First-principles data

| Crystal | Space group | Case | Method | Result | expt. |
|---|---|---|---|---|---|
| GeZn2PSb | P4mm | at 1.5 GPa | PBE | lattice constant a 3.928 Å; unit-cell parameter c 7.072 Å; volumetric mass density 5.420 g/cm^3; average nearest-neighbor distance 2.671 Å; distance from zinc to the closest atom in its first coordination shell 2.603 Å; maximum first-shell bond length around zinc 2.984 Å | - |
| body-centered tetragonal ZnO | - | +2% biaxial strain in the (001) plane | PBEsol | lattice constant a 5.638 Å; unit-cell parameter c 3.182 Å; volumetric mass density 5.343 g/cm^3; average nearest-neighbor distance 1.952 Å; distance from zinc to the closest atom in its first coordination shell 1.952 Å; maximum first-shell bond length around zinc 2.020 Å | unstrained ZnO (zincite, P63mc): density = 5.6 g/cm³ (synthetic) |
| Mn3O4 | Fdd2 | -0.8% uniaxial strain along [001] | PBEsol | lattice constant a 8.163 Å; cell parameter along the b axis 9.323 Å; unit-cell parameter c 7.919 Å; volumetric mass density 5.044 g/cm^3; average nearest-neighbor distance 1.908 Å; distance from manganese to the closest atom in its first coordination shell 1.890 Å | unstrained Mn3O4 (hausmannite, I41/amd): density = 4.84 g/cm³ (given as specific gravity) |
| Cs2Pb2Cl3I3 | Pmm2 | - | PBE | lattice constant a 6.062 Å; cell parameter along the b axis 8.561 Å; unit-cell parameter c 8.724 Å; volumetric mass density 4.281 g/cm^3; average nearest-neighbor distance 3.131 Å | - |
| ordered Ge0.75Si0.25 | P-3m1 | - | PBE | lattice constant a 4.012 Å; unit-cell parameter c 13.18 Å; volumetric mass density 4.449 g/cm^3; average nearest-neighbor distance 2.454 Å; distance from germanium to the closest atom in its first coordination shell 2.448 Å; maximum first-shell bond length around germanium 2.495 Å | - |
| rock-salt KBr | Fm-3m | at 1 GPa | r2SCAN | lattice constant a 6.490 Å; volumetric mass density 2.892 g/cm^3; average nearest-neighbor distance 3.245 Å; distance from bromine to the closest atom in its first coordination shell 3.245 Å; maximum first-shell bond length around bromine 3.245 Å; (V − V0)/V0 -5.279 % | KBr (NaCl type, Fm-3m) at ambient pressure: density = 2.75 g/cm³ (293 K, X-ray); KBr (rock-salt, Fm-3m) at ambient pressure: a = 6.58 Å (powder X-ray diffraction) |
| ordered W0.5Mo0.5Se2 | - | nanosheet | PBE | lattice constant a 3.319 Å; cell parameter along the b axis 5.749 Å; average nearest-neighbor distance 2.543 Å; thickness between the outermost atoms 3.349 Å; distance from tungsten to the closest atom in its first coordination shell 2.541 Å; maximum first-shell bond length around tungsten 2.546 Å | - |
| LiBiTi2O6 | Pmm2 | +2.4% uniaxial strain along [100] | PBE | lattice constant a 3.809 Å; cell parameter along the b axis 7.527 Å; unit-cell parameter c 4.795 Å; volumetric mass density 4.924 g/cm^3; average nearest-neighbor distance 1.920 Å; distance from lithium to the closest atom in its first coordination shell 2.002 Å | - |
| CoPd3Ni2 | Amm2 | - | PBEsol | lattice constant a 4.298 Å; cell parameter along the b axis 2.644 Å; unit-cell parameter c 13.46 Å; volumetric mass density 10.76 g/cm^3; average nearest-neighbor distance 2.541 Å | - |
| BaCu2PBr | I4mm | +1% biaxial strain in the (001) plane | PBE | lattice constant a 4.188 Å; unit-cell parameter c 14.42 Å; volumetric mass density 4.928 g/cm^3; average nearest-neighbor distance 2.717 Å; distance from phosphorus to the closest atom in its first coordination shell 2.237 Å; maximum first-shell bond length around phosphorus 2.237 Å | - |
| ScNbSe4 | P-6m2 | +2.4% biaxial strain in the (0001) plane | PBE+D3(BJ) | lattice constant a 3.539 Å; unit-cell parameter c 12.48 Å; volumetric mass density 5.569 g/cm^3; average nearest-neighbor distance 2.651 Å; distance from scandium to the closest atom in its first coordination shell 2.682 Å; maximum first-shell bond length around scandium 2.682 Å | - |
| ordered Hf0.5Zr0.5O2 | Pc | at 5 GPa | PBEsol | lattice constant a 5.040 Å; cell parameter along the b axis 5.194 Å; unit-cell parameter c 5.173 Å; volumetric mass density 8.283 g/cm^3; average nearest-neighbor distance 2.062 Å; distance from hafnium to the closest atom in its first coordination shell 2.038 Å | - |
| Mn3CoNi4 | Cmmm | +0.8% biaxial strain in the (001) plane | PBE | lattice constant a 5.339 Å; cell parameter along the b axis 13.66 Å; unit-cell parameter c 2.644 Å; volumetric mass density 7.897 g/cm^3; average nearest-neighbor distance 2.518 Å; distance from cobalt to the closest atom in its first coordination shell 2.502 Å | - |
| ordered W0.5Mo0.5S2 | - | nanosheet, -2% uniaxial strain in its plane, at right angles to a shortest lattice vector | r2SCAN | lattice constant a 3.200 Å; cell parameter along the b axis 5.406 Å; average nearest-neighbor distance 2.391 Å; thickness between the outermost atoms 3.128 Å; distance from sulfur to the closest atom in its first coordination shell 2.386 Å; maximum first-shell bond length around sulfur 2.409 Å | - |
| RbNiF3 | Pm-3m | - | LDA | lattice constant a 3.955 Å; volumetric mass density 5.399 g/cm^3; average nearest-neighbor distance 2.141 Å | a = 4.074 Å; RbNiF3 (6H, P63/mmc): density = 4.74 g/cm³ (powder, X-ray density, X-ray diffraction) |
| cubic CsGeI3 | - | - | r2SCAN | lattice constant a 5.928 Å; volumetric mass density 4.673 g/cm^3; average nearest-neighbor distance 3.210 Å | a = 6.05 Å (cubic perovskite, 573 K) |
| NiCuAl2 | P4/mmm | +1% uniaxial strain along [001] | PBEsol | lattice constant a 2.873 Å; unit-cell parameter c 5.946 Å; volumetric mass density 5.962 g/cm^3; average nearest-neighbor distance 2.498 Å; distance from copper to the closest atom in its first coordination shell 2.558 Å; maximum first-shell bond length around copper 2.973 Å | - |
| kalsilite (KAlSiO4) | P6_3 | +1% biaxial strain in the (0001) plane | PBEsol | lattice constant a 5.210 Å; unit-cell parameter c 8.780 Å; volumetric mass density 2.545 g/cm^3; average nearest-neighbor distance 1.836 Å; distance from oxygen to the closest atom in its first coordination shell 1.625 Å; maximum first-shell bond length around oxygen 1.755 Å | unstrained KAlSiO4 (kalsilite, P63): a = 5.16, c = 8.69 Å, density = 2.61 g/cm³ |
| K3Cl2Br | P-3m1 | -1% biaxial strain in the (0001) plane | PBE | lattice constant a 5.393 Å; unit-cell parameter c 7.062 Å; volumetric mass density 2.503 g/cm^3; average nearest-neighbor distance 3.318 Å; distance from bromine to the closest atom in its first coordination shell 3.375 Å; maximum first-shell bond length around bromine 3.531 Å | - |
| AgAlMo2O8 | P2 | -3% biaxial strain in the (001) plane | PBE | lattice constant a 4.585 Å; cell parameter along the b axis 5.646 Å; unit-cell parameter c 5.131 Å; volumetric mass density 5.686 g/cm^3; average nearest-neighbor distance 1.868 Å; distance from silver to the closest atom in its first coordination shell 2.177 Å | - |
| Ti2MoNiSi4 | Pm | - | PBEsol | lattice constant a 4.772 Å; cell parameter along the b axis 3.551 Å; unit-cell parameter c 6.638 Å; volumetric mass density 5.417 g/cm^3; average nearest-neighbor distance 2.373 Å; interaxial angle β in the conventional cell 98.78 deg | - |
| Sr3Ni2O6 | R-3c | - | PBE+U | lattice constant a 9.569 Å; unit-cell parameter c 10.87 Å | - |
| PtCo7Ge7Si | Cm | -1% biaxial strain in the (010) plane | PBEsol | lattice constant a 11.94 Å; cell parameter along the b axis 6.548 Å; unit-cell parameter c 5.283 Å; volumetric mass density 9.195 g/cm^3; average nearest-neighbor distance 2.312 Å; distance from cobalt to the closest atom in its first coordination shell 2.283 Å | - |
| Li2MnFeO4 | P2 | -1.5% biaxial strain in the (001) plane | PBE | lattice constant a 2.841 Å; cell parameter along the b axis 5.826 Å; volumetric mass density 4.334 g/cm^3; average nearest-neighbor distance 1.978 Å; distance from oxygen to the closest atom in its first coordination shell 1.906 Å | - |
| NaFeO2 | R-3m | -0.8% uniaxial strain along [0001] | LDA | lattice constant a 2.860 Å; unit-cell parameter c 15.10 Å; volumetric mass density 5.163 g/cm^3; average nearest-neighbor distance 2.001 Å; distance from iron to the closest atom in its first coordination shell 1.914 Å; maximum first-shell bond length around iron 1.914 Å | unstrained NaFeO2 (F5_1 type, R-3m): a = 3.03, c = 15.96 Å; unstrained NaFeO2 (phase not stated): density = 4.05 g/cm³ |
| RuAl2 | I4/mmm | at 12 GPa | PBE | lattice constant a 3.086 Å; unit-cell parameter c 8.289 Å; volumetric mass density 6.521 g/cm^3; average nearest-neighbor distance 2.556 Å; distance from aluminum to the closest atom in its first coordination shell 2.556 Å; maximum first-shell bond length around aluminum 3.086 Å | RuAl2 (Fddd) at ambient pressure: density = 6.206 g/cm³ (X-ray) |
| Ni3Zn3GaSb | Amm2 | - | PBEsol | lattice constant a 4.225 Å; cell parameter along the b axis 5.417 Å; unit-cell parameter c 9.434 Å; volumetric mass density 8.671 g/cm^3; average nearest-neighbor distance 2.505 Å; distance from gallium to the closest atom in its first coordination shell 2.476 Å | - |
| HfTaMoSi6 | P2 | +1.2% biaxial strain in the (100) plane | PBEsol | lattice constant a 4.745 Å; cell parameter along the b axis 6.646 Å; unit-cell parameter c 4.831 Å; volumetric mass density 7.844 g/cm^3; average nearest-neighbor distance 2.578 Å; distance from hafnium to the closest atom in its first coordination shell 2.657 Å | - |
| GdOBr | P4/nmm | -1% biaxial strain in the (001) plane | PBE+D3(BJ) | lattice constant a 3.853 Å; unit-cell parameter c 8.105 Å; volumetric mass density 6.986 g/cm^3; average nearest-neighbor distance 2.561 Å; distance from bromine to the closest atom in its first coordination shell 3.161 Å; maximum first-shell bond length around bromine 4.135 Å | unstrained GdOBr (P4/nmm): a = 3.895, c = 8.116 Å |
| DyVO4 | I41/amd | - | PBE+U | lattice constant a 7.208 Å; unit-cell parameter c 6.352 Å | a = 7.12, c = 6.29 Å (powder XRD) |
| NbWS3Se | P3m1 | - | PBE+D3(BJ) | lattice constant a 3.258 Å; unit-cell parameter c 12.12 Å; volumetric mass density 6.736 g/cm^3; average nearest-neighbor distance 2.457 Å | - |
| VAlO3 | R-3 | -3% biaxial strain in the (0001) plane | PBEsol | lattice constant a 4.697 Å; unit-cell parameter c 13.97 Å; volumetric mass density 4.701 g/cm^3; average nearest-neighbor distance 1.856 Å; distance from vanadium to the closest atom in its first coordination shell 1.967 Å; maximum first-shell bond length around vanadium 2.017 Å | - |